* FeCo (Cm): r²SCAN volume 11.4 Å³ per atom [experimental value: FeCo (Pm-3m): volume 11.66 Å³/atom (diffraction)]
* LiMoP2O7 (P21, #4): r2SCAN+U volume 12.6 Å³ per atom [experimental value: volume 12.40 Å³/atom (diffraction)]
* rubidium barium protactinium sulfide (RbBaPaS4) (I4mm, #107): r2SCAN+rVV10 volume 31.2 Å³ per atom
* intermetallic CsHg (P-1, #2): r²SCAN volume 48.8 Å³ per atom
* NaBaTbCl6 (P-31c): r2SCAN+rVV10 volume 30.5 Å³ per atom
* copper iron fluoride (CuFeF6) (R-3, #148): r2SCAN+U volume 11.9 Å³ per atom
* lithium samarium terbium sulfide (Li3SmTb2S6) (C2/m, #12): r²SCAN volume 20.9 Å³ per atom
* silver bismuth fluoride (Ag4BiF7) (C2/m, #12): r2SCAN+rVV10 volume 15.2 Å³ per atom
* intermetallic SrSc2Pt2 (I4/mmm, #139): r²SCAN volume 23.3 Å³ per atom
* intermetallic ScMgRh2 (P4/mmm, #123): r²SCAN volume 15.6 Å³ per atom
* francium sodium iridium fluoride (Fr2NaIrF6) (Fm-3m, #225): r²SCAN volume 17.5 Å³ per atom
* bismuth magnesium indium oxide (BiMgIn2O6) (R3, #146): r²SCAN volume 12.8 Å³ per atom
* potassium copper bromide (K2CuBr5) (I4mm, #107): r2SCAN+rVV10 volume 30.6 Å³ per atom
* C16H13ClO3S (P-1, #2): r2SCAN+rVV10 volume 10.2 Å³ per atom
* titanium tantalum carbide (Ti5TaC3) (C2/m, #12): r²SCAN volume 13.3 Å³ per atom
* C24H32N8O6S2 (P-1): r2SCAN+rVV10 volume 9.4 Å³ per atom